First-principles data

Within MACE-MPA-0 (machine-learned potential), hexagonal Nb4VC2N3 in No. 187 is found to have a bulk modulus of 356 GPa.

face-centered cubic gold was studied in RPBE, where its bulk modulus equals 119 GPa. When Au (Fm-3m) is measured, the bulk modulus is 180 GPa (fcc).

Within GGA-PBEsol, InN in F-43m is found to have a bulk modulus of 136 GPa. In experiments on InN (P63mc), the bulk modulus is 126 GPa (powder).

Within PET-OMat-S (machine-learned potential), hexagonal Ta4VN5 in No. 187 is found to have a bulk modulus of 331 GPa.

Within PET-OMat-S (machine-learned potential), trigonal GeZrCSn in No. 156 is found to have a bulk modulus of 85 GPa.

Within GGA-PBEsol, TiGe in F-43m (on the lattice of SnGe) is found to have a bulk modulus of 30 GPa.

Within MACE-MPA-0 (machine-learned potential), LaIn6 in P4/nbm is found to have a bulk modulus of 46 GPa.

monoclinic ordered Na0.6Li0.4Cl in No. 12 was studied in GGA-PBE, where its bulk modulus equals 26 GPa.

Within PET-OMAD-S (machine-learned potential), rhombohedral ZnAlPS in No. 160 is found to have a bulk modulus of 78 GPa.

tetragonal ordered PtIn1.5Ga0.5 in No. 115 was studied in MACE-MPA-0 (machine-learned potential), where its bulk modulus equals 84 GPa.

Within PET-OMat-S (machine-learned potential), hexagonal DyFePd4 in No. 187 is found to have a bulk modulus of 129 GPa.

cubic silver (Ag) in No. 225 was studied in SevenNet-0 (machine-learned potential), where its bulk modulus equals 91 GPa. When it is measured, the bulk modulus is 100 GPa (fcc, commercial purity).

Within SevenNet-0 (machine-learned potential), monoclinic HfTi2Nb3N6 in No. 12 is found to have a bulk modulus of 268 GPa.

simple cubic antimony (relaxed from R-3m) was studied in r²SCAN+D4, where its bulk modulus equals 65 GPa. In the lab, Sb (trigonal, R-3m) shows a bulk modulus of 42 GPa.

Within SevenNet-0 (machine-learned potential), orthorhombic BaGdSi4 in No. 71 (remark: doubtful: it relaxed to a cell whose proportions differ from the given one's by over 8%) is found to have a bulk modulus of 58 GPa.

rhombohedral AlInO3 in No. 161 was studied in SevenNet-l3i5 (machine-learned potential), where its bulk modulus equals 167 GPa.